Simulation summary

Q: What does r2SCAN+rVV10 give for MnGa2Se4 (I-4)?
A: The calculated largest gap near EF is 1.582 eV and the calculated highest occupied to lowest unoccupied eigenvalue gap is 1.582 eV.
In experiments on MnGa2Se4 (I-4), the optical gap is 2.5 eV (at 298 K, from a Tauc plot of absorption, on a single crystal).

Q: What does TASK give for substitutional silver on the magnesium site (site 2 of 2) in orthorhombic magnesium orthovanadate (Mg3V2O8) (Cmce, No. 64) (1 out of 6)?
A: The calculated largest gap near EF is 2.184 eV and the calculated highest occupied to lowest unoccupied eigenvalue gap is 0.481 eV.
When undoped Mg3V2O8 (Cmce) is measured, the optical gap is 3.85 eV (fundamental absorption boundary, optical absorption).

Task: estimate the DSH result for substitutional gold on the germanium site in β-germanium nitride (P6_3/m, No. 176) (1 out of 18).
Answer: calculated largest gap near EF 2.475 eV, calculated highest occupied to lowest unoccupied eigenvalue gap 2.475 eV, net spin magnetisation per cell 1 μ_B and largest single-site spin moment (m_max) 0.401 μ_B

Task: estimate the PBE0-1/3 result for a neutral missing hydrogen atom (site 1 of 2) in trigonal NaAcFeH6 (P3m1, No. 156) (cell size N_atoms = 27).
Answer: calculated largest gap near EF 2.661 eV, calculated highest occupied to lowest unoccupied eigenvalue gap 2.661 eV, net spin magnetisation per cell 1 μ_B and largest single-site spin moment (m_max) 0.347 μ_B

Q: What does r2SCAN meta-GGA give for substitutional antimony on the nickel site in monoclinic Ni2Mn3O8 (C2/m, No. 12) (1 out of 8)?
A: The calculated largest gap near EF is 0.482 eV and the calculated highest occupied to lowest unoccupied eigenvalue gap is 0.000 eV.

Task: estimate the HSE06 hybrid DFT result for Sn substituting for Te in chalcopyrite CuGaTe2 (I-42d) (1 in 16).
Answer: calculated largest gap near EF 0.532 eV and calculated highest occupied to lowest unoccupied eigenvalue gap 0.000 eV
Measurements on undoped CuGaTe2 (chalcopyrite, I-42d) find a band gap of 1.24 eV.

Q: What does evGW0@r2SCAN give for tetragonal Cd2HgS2Te (I-4m2, No. 119)?
A: The calculated largest gap near EF is 0.735 eV and the calculated highest occupied to lowest unoccupied eigenvalue gap is 0.735 eV.

Q: What does Hartree-Fock give for substitutional silver on the lutetium site in β-lutetium pyrosilicate (1 out of 6) (remark: doubtful)?
A: The calculated largest gap near EF is 11.62 eV.
When undoped Lu2Si2O7 (C2/m) is measured, the optical gap is 7.15 eV (10 K, exciton peak in synchrotron VUV luminescence excitation).

Task: estimate the HSE06 hybrid DFT result for substitutional cadmium on the indium site (site 1 of 3) in orthorhombic In7GaP8 (Fmm2, No. 42) (1 out of 14).
Answer: calculated largest gap near EF 1.424 eV and calculated highest occupied to lowest unoccupied eigenvalue gap 0.000 eV

Q: What does DD-r2SCANH give for a neutral C vacancy in Si4C (C2) (40-atom cell)?
A: The calculated largest gap near EF is 0.374 eV and the calculated highest occupied to lowest unoccupied eigenvalue gap is 0.374 eV.
In experiments on Si0.8C0.2 (alloy, amorphous), the band gap is 2.0 eV (film, plasma-deposited from SiH4 and C2H4).

Q: What does r2SCAN+rVV10 give for substitutional lead on the silver site (5-fold site) in triclinic silver dichromate (Ag2Cr2O7) (P-1, No. 2) (1 out of 8)?
A: The calculated largest gap near EF is 1.044 eV and the calculated highest occupied to lowest unoccupied eigenvalue gap is 0.263 eV.

Q: What does TM give for Ru substituting for In in zinc-blende InP (F-43m) (1 in 16)?
A: The calculated largest gap near EF is 0.549 eV and the calculated highest occupied to lowest unoccupied eigenvalue gap is 0.000 eV.
In experiments on undoped InP (F-43m), the band gap is 1.35 eV (300 K).